With PBE+D3(BJ), we obtain for a two-dimensional (2D) nanosheet of antimony tritelluride (2L, parallel, top-layer Te over bottom-layer Sb) a lattice parameter a of 4.241 Å, an average nearest-neighbor distance of 3.026 Å, an out-of-plane distance between the outermost atoms of 17.73 Å and a spacing d between monolayer centers in the bilayer of 10.34 Å.
With GGA-PBEsol, we obtain for Li1 S1 Sc1 Se1 in P-6m2 (superlattice with 1/1 periodicity) a volume per atom of 21.7 Å³ per atom.
Calculations on a two-dimensional (2D) nanosheet of Ga1 In1 Te2 (two monolayers stacked with a 180° twist, tellurium over hollow sites) with SCAN (remark: doubtful) yield an E_vac − E_CBM of 4.27 eV.
With WC, we obtain for a two-dimensional (2D) nanosheet of vanadium ditelluride (parallel-stacked bilayer with Te in the hollow position) a calculated electronic band gap of 0.00 eV.
With Stillinger-Weber (force field), we obtain for Hg1 S2 Zn1 in P3m1 a volume per atom of 22.3 Å³ per atom.
Calculations on CsSnBrI2 perovskite in P4/mmm with GGA-PBEsol yield an elastic stiffness constant C44 of 4.86 GPa.
With PET-OMat-S (machine-learned potential), we obtain for Ni6FePt in R-3m (2 + 2 superlattice) a ΔEf of -0.07 eV per atom.
Calculations on Se4 Sn1 Zr1 in C2/m with r2SCAN+D3(BJ) yield a density of states within about 0.4 eV of the Fermi energy of 0.167 states/eV per atom.
With PET-MAD-S 1.6 (machine-learned potential), we obtain for Cd2 S1 Se1 in P-4m2 a volume per atom of 27.0 Å³ per atom.
With GGA-PBE, we obtain for Mg2Co2N in P4/mmm (remark: not the ground state) a calculated electronic band gap of 0.00 eV.
With HSE06@PBE, we obtain for a sheet of InS an E_vac − E_CBM of 4.25 eV.
Calculations on Cd2 Hg1 S2 Se2 Zn1 in R3m (superlattice with 1/1 periodicity) with PBE+D3(BJ) yield a ΔEf of -0.52 eV per atom.
Calculations on HZO in Pc with r²SCAN (remark: doubtful) yield a directionally averaged hole effective mass (harmonic mean) of 2.381 m₀.
With GW (G0W0@PBE), we obtain for O4 Sn1 Ti1 in Cmmm (superlattice with 1/1 periodicity) a calculated electronic band gap of 3.04 eV.
With SevenNet-0 (machine-learned potential), we obtain for Ag2 Co1 Cu4 Ni1 in P4/mmm (superlattice with 1/1 periodicity) (remark: not the ground state) a volume per atom of 13.3 Å³ per atom.
Calculations on MoNi3 in Pmmn with SCAN yield a volume per atom of 11.4 Å³ per atom. As measured, MoNi3 (Pmmn) has a volume of 11.90 Å³/atom (diffraction).
Calculations on Al1 As2 Ga2 In1 N2 in P3m1 (superlattice with 3/3 periodicity) with GGA-PBEsol yield a density of 5.433 g cm⁻³, an average nearest-neighbor distance of 2.147 Å, a lattice parameter a of 3.581 Å, a lattice parameter c of 37.91 Å, a ⟨dNN⟩ for Al of 1.884 Å and a ⟨dNN⟩ for In of 2.165 Å.
With rev-vdW-DF2, we obtain for a two-dimensional (2D) nanosheet of ferrous bromide (2L, θ = 180°, Br atop Br) an electron work function of 5.42 eV.
With PET-OMat-S (machine-learned potential), we obtain for Al2 As1 Ga2 P2 Sb1 in P-4 (superlattice with 2/2 periodicity) a volume per atom of 23.6 Å³ per atom.
With GGA-PBEsol, we obtain for Al2 La1 O6 Sc1 in P4/mmm (superlattice with 1/1 periodicity) a volume per atom of 10.1 Å³ per atom.
Calculations on Ir1 Mg1 Y1 in Imma with GGA-PBE yield a density of states within about 0.4 eV of the Fermi energy of 0.621 states/eV per atom.
Calculations on Mo1 Se4 W1 in P-6m2 with rev-vdW-DF2 yield a polycrystalline shear modulus in the Voigt-Reuss-Hill approximation of 33.21 GPa, a polycrystalline Young's modulus (Hill) of 80.70 GPa, an elastic stiffness constant C11 of 178.0 GPa, an elastic stiffness constant C12 of 39.38 GPa, an elastic stiffness constant C13 of 10.48 GPa and an elastic stiffness constant C33 of 45.70 GPa.
Calculations on a two-dimensional (2D) nanosheet of cobalt dichloride (two stacked monolayers, same orientation, chlorine above deeper-lying chlorine) with rev-vdW-DF2 (remark: doubtful: the gap is so narrow that the bands may be crossed or inverted) yield a calculated electronic band gap of 0.11 eV.
Calculations on Cs1 Hg4 K3 Sb4 in P2/m with GGA-PBEsol (remark: doubtful: it includes the strain energy of another functional's geometry) yield a ΔEf of -0.36 eV per atom.